Computed values

TPSS gives hexagonal close-packed iridium a volume of 14 Å³/atom. In the lab, Ir (Fm-3m) shows a volume of 14.15 Å³/atom (diffraction). PET-MAD-S 1.6 (machine-learned potential) predicts that hexagonal Al5C3N (P63/mmc) (-2% uniaxial deformation along [0001]) has a volume of 11 Å³/atom. Experiment gives unstrained Al5C3N (P63mc) a volume of 11.22 Å³/atom (diffraction). DFT-PBE predicts that tetragonal niobium(III) nitride (NbN) (I41md) has a volume of 11 Å³/atom. Experimentally, NbN (Fm-3m) has a volume of 10.57 Å³/atom (diffraction). DFT-PBE predicts that AuAgZn2 (Fm-3m) has a volume of 16 Å³/atom. Experiment gives it a volume of 15.60 Å³/atom (diffraction). rev-vdW-DF2 gives CrMoO6 (P21/m) a volume of 12 Å³/atom. PET-MAD-S 1.6+D3(BJ) (machine-learned potential) predicts that monoclinic Sb4S2TeSeI4 (Pm) has a volume of 32 Å³/atom. PET-MAD-S 1.6 (machine-learned potential) predicts that beta-Sn-type indium monoantimonide (-0.8% biaxial strain parallel to (001)) has a volume of 27 Å³/atom. As measured, unstrained InSb (F-43m) has a volume of 34.12 Å³/atom (diffraction). r²SCAN+rVV10 predicts that GeZrN2 (R-3m) has a volume of 13 Å³/atom. DFT-PBEsol gives tetragonal Ge2SnTiO6 (P4/mmm) a volume of 12 Å³/atom. DFT-PBE predicts that NbWO4 (Cmmm) (at 2 GPa) has a volume of 11 Å³/atom. DFT-PBEsol gives MgZnO2 (P-4m2) (at 15 GPa) a volume of 10 Å³/atom. DFT-PBEsol predicts that orthorhombic hafnium zirconium titanium nitride HfZrTiN3 (Imm2) (-1.5% biaxial strain parallel to (001)) has a volume of 11 Å³/atom. DFT-PBE gives monoclinic ordered In0.5Ga0.5As0.75Sb0.25 (Cm) a volume of 28 Å³/atom. MS2 predicts that cubic zinc monoxide (ZnO) (F-43m) has a volume of 12 Å³/atom. Measurements on ZnO (P63mc) find a volume of 11.80 Å³/atom (diffraction). MACE-MPA-0 (machine-learned potential) predicts that orthorhombic CuInPCl (I212121) has a volume of 25 Å³/atom. DFT-PBE gives Bi3N5 (Imm2) a volume of 16 Å³/atom.